Formula & Space group & Case & measured & Method & Remark & Result \\
\hline
Ir2 Nb1 Rh1 & P4/mmm, tetragonal & - & - & HSE06 & - & bulk modulus 334 GPa \\
Al1 N1 Si1 Zr1 & P6₃mc, hexagonal & - & - & PBEsol & without LO-TO splitting & top optical phonon 516 cm⁻¹ \\
TiAuGa2 & P4/mmm & - & - & BLYP & - & volume 17.4 Å³ per atom \\
CuPt-ordered InAlP₂ & - & under uniaxial strain of +2% in the [0001] direction & - & MACE-MPA-0 (machine-learned potential) & - & volume 23.8 Å³ per atom \\
Pt6 Se1 Te3 & R3, rhombohedral & - & - & PBEsol & - & shear modulus (Hill average) 34.03 GPa; Young's modulus (Hill average) 93.51 GPa; elastic constant C11 184.0 GPa; elastic constant C12 114.8 GPa; elastic constant C13 80.71 GPa; elastic constant C33 194.0 GPa \\
CuAg2C3N3SeS2 & Cm & - & - & SevenNet-0 (machine-learned potential) & - & shear modulus (Hill average) 3.79 GPa; Young's modulus (Hill average) 10.76 GPa; highest zone-centre vibration of the computed cell 2207 cm⁻¹; energy of mixing from CuAg2C3N3S3 and CuAg2C3N3Se3 in the Cm structure -2.350 meV/atom; Poisson's ratio (Hill average) 0.418; longitudinal speed of sound in a polycrystal 2.941 km/s \\
Ca6 Ge2 O1 & Fm3̄m, cubic & - & - & PBEsol+D3(BJ) & doubtful: it includes the strain energy of another functional's geometry & energy of formation -1.10 eV per atom \\
Hf1 O6 Pt1 Sr2 & C2/m, monoclinic & - & - & HSE06 & - & calculated smallest direct gap 3.535 eV \\
Cd1 Ga1 Y1 & P6₃mc, hexagonal & pressure: 4 GPa & - & PET-OMat-S (machine-learned potential) & without LO-TO splitting & top optical phonon 204 cm⁻¹ \\
Ba1 Ca1 Sn2 Te4 & P2/m, monoclinic & - & - & r2SCAN & - & mean distance from the Ca site to its 6 nearest neighbours 3.280 Å \\
AlZn2SbSO5 & P1 & - & - & r2SCAN & - & hole mass (harmonic mean over directions) 1.161 m_e \\
barium disulfide (BaS₂) & Immm, orthorhombic & under biaxial strain of +3.6% in the (010) plane & unstrained BaS2 (C2/c): volume 29.04 Å³/atom (diffraction) & AM05 & - & volume 31.1 Å³ per atom \\